Calculated properties

We ran DFT-PBE on KLaSi4 (Pmmm, No. 47) (+1% isotropic strain within the (100) plane) and found that its unit-cell parameter a is 3.954 Å, its b is 4.724 Å, its length of lattice vector c is 7.481 Å, its density is 3.450 g/cm³, its mean nearest-neighbour distance is 2.673 Å and its min. La–1NN distance is 3.296 Å. We ran PBE+U on KCdVF7 (Cmcm) and found that its unit-cell parameter a is 6.747 Å, its b is 10.77 Å and its length of lattice vector c is 8.356 Å. We ran DFT-PBE on Eu2STe (P4/mmm, No. 123) (under uniaxial strain of +2% in the [001] direction) and found that its unit-cell parameter a is 4.392 Å, its length of lattice vector c is 6.356 Å, its density is 6.279 g/cm³, its mean nearest-neighbour distance is 3.105 Å, its min. Te–1NN distance is 3.105 Å and its largest Te–ligand distance in the first coordination shell is 3.178 Å. We ran DFT-PBEsol on Ag3Cu3Sn2 (Pm, No. 6) (-3% isotropic strain within the (001) plane) and found that its unit-cell parameter a is 4.705 Å, its b is 4.355 Å, its length of lattice vector c is 6.193 Å, its density is 9.838 g/cm³, its mean nearest-neighbour distance is 2.694 Å and its min. Cu–1NN distance is 2.661 Å. When Na3V3O8 (P-3m1, No. 164) is calculated with PBE+U, the unit-cell parameter a is 5.621 Å and the length of lattice vector c is 6.881 Å. When LaMnCo (Imma, No. 74) (+1.5% isotropic strain within the (001) plane) is calculated with DFT-PBE, the unit-cell parameter a is 5.481 Å, the b is 5.515 Å, the length of lattice vector c is 6.974 Å, the density is 7.964 g/cm³, the mean nearest-neighbour distance is 2.700 Å and the min. La–1NN distance is 2.878 Å. We ran DFT-PBE on WMoO6 (P4mm) (-1.2% biaxial strain in the (001) plane) and found that its unit-cell parameter a is 5.267 Å, its length of lattice vector c is 4.142 Å, its density is 5.431 g/cm³, its mean nearest-neighbour distance is 1.811 Å, its min. Mo–1NN distance is 1.709 Å and its largest Mo–ligand distance in the first coordination shell is 1.890 Å. When Ti2W3 (Fmmm, No. 69) is calculated with DFT (r2SCAN), the unit-cell parameter a is 3.173 Å, the b is 4.511 Å, the length of lattice vector c is 22.34 Å, the density is 13.45 g/cm³, the mean nearest-neighbour distance is 2.727 Å and the min. W–1NN distance is 2.708 Å. Experimentally, SrHfO3 (perovskite) has a density of 7.74 g/cm³ (from unit-cell volume). We ran DFT-PBEsol on tetragonal strontium hafnium oxide and found that its unit-cell parameter a is 5.714 Å, its length of lattice vector c is 8.271 Å, its density is 7.725 g/cm³, its mean nearest-neighbour distance is 2.174 Å, its min. Sr–1NN distance is 2.588 Å and its largest Sr–ligand distance in the first coordination shell is 2.857 Å. Experimentally, Ge2N2O (Cmc21) has a = 9.312, b = 5.755, c = 5.105 Å (time-of-flight neutron diffraction, on the paper's own axes). We ran DFT-PBE on Ge2N2O (Cmc21, No. 36) (+1.5% isotropic strain within the (001) plane) and found that its unit-cell parameter a is 9.601 Å, its b is 5.937 Å, its length of lattice vector c is 5.176 Å, its density is 4.261 g/cm³, its mean nearest-neighbour distance is 1.820 Å and its min. O–1NN distance is 1.799 Å. Experiment gives KI (Fm-3m) a density of 3.1265 g/cm³ (273 K). We ran DFT-PBEsol on B2 potassium iodide and found that its unit-cell parameter a is 4.232 Å, its density is 3.638 g/cm³, its mean nearest-neighbour distance is 3.665 Å, its min. I–1NN distance is 3.665 Å and its largest I–ligand distance in the first coordination shell is 3.665 Å. We ran DFT-PBE on Ti2HfCN2 (P3m1, No. 156) and found that its unit-cell parameter a is 3.113 Å, its length of lattice vector c is 7.558 Å, its density is 8.229 g/cm³ and its mean nearest-neighbour distance is 2.172 Å. When Si2GeSn (P3m1) (+0.8% uniaxial strain along [11-20]) is calculated with DFT-PBEsol, the unit-cell parameter a is 4.061 Å, the length of lattice vector c is 6.716 Å, the density is 4.263 g/cm³, the mean nearest-neighbour distance is 2.430 Å, the min. Ge–1NN distance is 2.461 Å and the largest Ge–ligand distance in the first coordination shell is 2.647 Å. When TiNbAlC (P-3m1, No. 164) is calculated with DFT (LDA), the unit-cell parameter a is 3.046 Å, the length of lattice vector c is 13.65 Å, the density is 5.444 g/cm³, the mean nearest-neighbour distance is 2.297 Å, the min. Nb–1NN distance is 2.149 Å and the largest Nb–ligand distance in the first coordination shell is 2.149 Å. We ran DFT-PBEsol on ZrPtNi2Si4 (Pm, No. 6) (at 8 GPa) and found that its unit-cell parameter a is 4.688 Å, its b is 3.616 Å, its length of lattice vector c is 6.266 Å, its density is 8.100 g/cm³, its mean nearest-neighbour distance is 2.345 Å and its min. Ni–1NN distance is 2.242 Å. When Ir3Co7 (P3m1, No. 156) (at 5 GPa) is calculated with DFT (r2SCAN), the unit-cell parameter a is 2.608 Å, the length of lattice vector c is 20.23 Å, the density is 13.78 g/cm³, the mean nearest-neighbour distance is 2.475 Å, the min. Co–1NN distance is 2.405 Å and the largest Co–ligand distance in the first coordination shell is 2.608 Å. When CdHgSTe (Pmm2) (-1% biaxial strain in the (001) plane) is calculated with DFT-PBE, the unit-cell parameter a is 4.420 Å, the b is 4.431 Å, the length of lattice vector c is 12.67 Å, the density is 6.326 g/cm³, the mean nearest-neighbour distance is 2.695 Å and the min. S–1NN distance is 2.596 Å. We ran DFT-PBEsol on zinc germanium dinitride (R3m, No. 160) (under uniaxial strain of +1% in the [0001] direction) and found that its unit-cell parameter a is 3.177 Å, its length of lattice vector c is 15.91 Å, its density is 5.945 g/cm³, its mean nearest-neighbour distance is 1.875 Å, its min. Zn–1NN distance is 1.962 Å and its largest Zn–ligand distance in the first coordination shell is 2.099 Å. When SmMnS2Br (Pnma, No. 62) is calculated with DFT-PBE, the unit-cell parameter a is 8.910 Å, the b is 3.949 Å and the length of lattice vector c is 12.78 Å. We ran DFT (LDA) on InGa2Al2P5 (Imm2, No. 44) (-3.6% isotropic strain within the (010) plane) and found that its unit-cell parameter a is 3.747 Å, its b is 3.995 Å, its length of lattice vector c is 26.54 Å, its density is 3.872 g/cm³, its mean nearest-neighbour distance is 2.322 Å and its min. Al–1NN distance is 2.308 Å. We ran DFT (r2SCAN) on WTeO6 (P4/mmm, No. 123) and found that its unit-cell parameter a is 3.778 Å, its length of lattice vector c is 7.542 Å, its density is 6.285 g/cm³, its mean nearest-neighbour distance is 1.886 Å, its min. O–1NN distance is 1.882 Å and its largest O–ligand distance in the first coordination shell is 1.889 Å. When Sn2Si3CGe4 (R3m) is calculated with DFT-PBEsol, the unit-cell parameter a is 3.917 Å, the length of lattice vector c is 48.90 Å, the density is 4.785 g/cm³ and the mean nearest-neighbour distance is 2.370 Å. When Fe3TeO6 (R3, No. 146) is calculated with DFT-PBE, the unit-cell parameter a is 5.294 Å, the length of lattice vector c is 14.03 Å, the density is 5.721 g/cm³, the mean nearest-neighbour distance is 2.008 Å, the min. Fe–1NN distance is 1.957 Å and the largest Fe–ligand distance in the first coordination shell is 2.156 Å. When Cd4SeTe3 (P3m1) is calculated with DFT (r2SCAN), the unit-cell parameter a is 4.562 Å, the length of lattice vector c is 14.93 Å, the density is 5.624 g/cm³, the mean nearest-neighbour distance is 2.769 Å, the min. Se–1NN distance is 2.663 Å and the largest Se–ligand distance in the first coordination shell is 2.734 Å.